First-principles data

LiBaSr2CuSc2O5Te2 (space group I-4m2) was studied in r2SCAN, where its electronic dielectric permittivity ε_el (r2SCAN meta-GGA) equals 5.41. The (001) surface plane of W5O12F6 (space group P1, triclinic) was studied in r²SCAN+rVV10 (remark: may be polar), where its surface energy per unit area equals 0.54 J m-2. Nb2SnB3 (space group Cmmm) was studied in r2SCAN, where its cell volume per atom equals 12.7 Å^3/atom. Sn9Ca4Te13 (space group I4/m, tetragonal) was studied in r2SCAN, where its cell volume per atom equals 32.7 Å^3/atom. The (212) surface of Si(CN2)2 (space group P-4n2) was studied in r2SCAN (remark: perhaps lowered by a distortion), where its surface energy per unit area equals 1.27 J m-2. Within r²SCAN+D4, ScGeSe3 (space group Cmc21, orthorhombic) is found to have a cell volume per atom of 24.1 Å^3/atom. Al3CuPd2 (space group P-3m1, trigonal) was studied in r2SCAN, where its bulk elastic modulus equals 161 GPa. Within HSE06, Al2ZnGeP4 (space group I-42m, tetragonal) is found to have a cell volume per atom of 20.3 Å^3/atom. Within r2SCAN, Au2NbTa2 (space group I4/mmm, tetragonal) is found to have a formation enthalpy of -0.18 eV atom⁻¹. Within r2SCAN, AlGaSiS4 (space group I222, orthorhombic) is found to have a cell volume per atom of 23.9 Å^3/atom. GaAl5O9 (space group Cc) was studied in r2SCAN, where its total magnetic moment per atom equals 0.00 Bohr magnetons per atom. gamma′-V2O5 (space group Pnma) was studied in r²SCAN+U, where its density ρ equals 3.13 g/cm³ and its formation energy ΔE_cp relative to the most competing phases equals 16 meV/atom. Experiment gives V2O5 (α, Pmmn) a density of 3.4 g/cm³. The (12-1) surface plane of Sn5CuAgTe7 (space group P1, triclinic) was studied in the study of adsorption in HSE06 (starting from r²SCAN's structures) (remark: on one of two sides that nearly tie), where its E_ads of CO (HSE06) equals -0.34 eV and its HSE06 adsorption energy of H relative to that of CO equals 0.44 eV. Within r2SCAN, NdCo2Al (space group R-3m) is found to have a cell volume per atom of 16.6 Å^3/atom. Within r2SCAN, NiMgLi8 (space group P4mm, tetragonal) (remark: the magnetic order is undecided) is found to have a total magnetic moment per atom of 0.01 Bohr magnetons per atom. Within r2SCAN, Hf3S (space group Cmcm, orthorhombic) is found to have a cell volume per atom of 18.7 Å^3/atom. AlCu9 (space group Pmma, orthorhombic) was studied in r2SCAN, where its total magnetic moment per atom equals 0.00 Bohr magnetons per atom. Within evGW0 from r²SCAN, zinc-blende aluminum nitride is found to have a minimum direct band gap (evGW0) of 6.49 eV. As measured, AlN (F-43m) has a smallest direct gap of 5.93 eV (film, spectroscopic ellipsometry). Within r²SCAN+U, NiLa2GeO6 (space group R-3, rhombohedral) is found to have a rigidity modulus of 74 GPa and a Young's modulus E of 195 GPa. Sc2ZnSe4 spinel was studied in a fit to the RPA's screening (on r²SCAN's bands), where its screening parameter equals 1.24 Å⁻¹. N4H16KMgZn6In2F21 (space group C2, monoclinic) was studied in r2SCAN, where its formation enthalpy equals -1.85 eV atom⁻¹. TiPd2Zn (space group Fm-3m) was studied in r2SCAN, where its formation enthalpy equals -0.60 eV atom⁻¹. Within r²SCAN+rVV10, NbMoO4 (space group P21) is found to have a formation enthalpy of -2.49 eV atom⁻¹. The (010) surface plane of CrB-type calcium monosilicide was studied in r2SCAN (remark: on (010), next to Ca and Si), where its r2SCAN E_act for surface dissociation of N2 (gas-phase initial state) equals 1.02 eV and its r2SCAN energy of N2 fragments coadsorbed on neighboring sites equals -1.91 eV. TiRhSn (space group F-43m) was studied in r2SCAN, where its total magnetic moment per atom equals 0.33 Bohr magnetons per atom. Within r2SCAN, Li2Si4O9 (space group P21/c) is found to have a total magnetic moment per atom of 0.00 Bohr magnetons per atom. Within HSE06, AlCdMgLiS4 (space group Pc, monoclinic) is found to have a theoretical electronic band gap of 4.03 eV. FeW2B2 (space group Immm, orthorhombic) was studied in r2SCAN (remark: the magnetic order is undecided), where its maximum local moment m_max equals 1.61 μB, its saturation magnetisation μ_0M_s equals 0.35 T, its magnitude of the spin polarization at the Fermi level equals 16 % and its energy by which FM order is favored over the best competing order equals -2 meV per magnetic atom. CaLaAlGeO6 (space group Pc) was studied in r2SCAN, where its cell volume per atom equals 10.7 Å^3/atom. Within r2SCAN, Sc3Hf2TiC4 (space group P3m1) is found to have a formation enthalpy of -0.79 eV atom⁻¹. Within r²SCANh, CuZn6Be6SnS14 (space group R3) is found to have a theoretical E_g (with SOC) of 1.23 eV, a density ρ of 3.62 g/cm³ and a formation energy ΔE_cp relative to the most competing phases of 96 meV/atom. Pt7HgBa16O24 (space group Cmmm, orthorhombic) was studied in HSE06, where its theoretical electronic band gap equals 1.24 eV.